| Crystal | Space group | Method | Result | experiment |
|---|---|---|---|---|
| CuTaWO7 | Cc | r2SCAN+rVV10 | computed minimum direct band gap 0.91 eV | - |
| orthorhombic MnOF | Pmmn | DFT-HSE06 | computed energy band gap 1.13 eV | - |
| Fe2O(PO4) | P4122 | r2SCAN+U | volume 11.3 A^3/atom | Fe2O(PO4) (I41/amd): volume 11.13 Å³/atom (17 K, diffraction) |
| La2Sn2O5 | P-4m2 | r2SCAN+rVV10 | computed minimum direct band gap 2.03 eV | - |
| MgMn4Ge3 | Cmmm | DFT-r2SCAN | volume 16.6 A^3/atom | - |
| rhombohedral ZrScMgYO₆ | R3 | DFT-r2SCAN | computed energy band gap 5.05 eV | - |
| monoclinic Ni₂Rb₂O₅ | C2 | r2SCAN+U | volume 17.0 A^3/atom | - |
| rhombohedral VGaO₃ | R3c | r2SCAN+U | E(lowest non-altermagnetic order) − E(lowest altermagnetic order) -21.8 meV per magnetic atom | - |
| tetragonal AlMn₃Ti₄ | P4/mmm | DFT-r2SCAN | E_f -0.22 eV atom⁻¹ | - |
| orthorhombic CaSr₂H₆ | Pnma | DFT-r2SCAN | net magnetic moment μ 0.00 Bohr magnetons per atom | - |
| monoclinic WMn₂F₇ | C2 | r2SCAN+U | highest magnetic moment on any atom 4.24 μB; magnetization 0.00 T; energy gain of the FM state over the most stable alternative spin configuration -16 meV per magnetic atom | - |
| YAl4N5 | P21 | DFT-r2SCAN | volume 11.5 A^3/atom | - |
| monoclinic Fe₄O₇ | C2/c | r2SCAN+U | highest magnetic moment on any atom 3.81 μB; magnetization 0.00 T; energy gain of the FM state over the most stable alternative spin configuration -153 meV per magnetic atom | - |
| rhombohedral NiCr₃Si₄(011̄2) slab | R3 | DFT-r2SCAN | surface energy per unit area 1.75 J/m² | - |
| tetragonal Ir₂W₅Ti₃(105) slab | P4/mmm | DFT-r2SCAN | vacuum work function 4.65 eV | - |
| tetragonal InCuXeBr₄ | I4̄ | r2SCAN+rVV10 | net magnetic moment μ 0.00 Bohr magnetons per atom | - |
| monoclinic Gd₄O₅ | P2 | DFT-r2SCAN | volume 17.6 A^3/atom | - |
| triclinic GaPtSi₂ | P1̄ | DFT-r2SCAN | volume 17.3 A^3/atom | - |
| orthorhombic CrAlO₄F | Pnma | r2SCAN+rVV10 | volume 11.9 A^3/atom | - |
| rhombohedral silver indium disulfide (AgInS₂) | R3̄m | DFT-r2SCAN | E_f -0.53 eV atom⁻¹ | - |
| triclinic Ru₂Zn₂O₅ | P1 | DFT-r2SCAN | volume 11.3 A^3/atom | - |
| orthorhombic PdAcO₃ | Pnma | DFT-r2SCAN | net magnetic moment μ 0.00 Bohr magnetons per atom | - |
| rhombohedral Ni₄ZnO₈ | R3̄m | DFT-HSE06 | net magnetic moment μ 0.00 Bohr magnetons per atom | - |
| monoclinic NbTaSb₂ | C2/m | r2SCAN+rVV10 | volume 21.3 A^3/atom | - |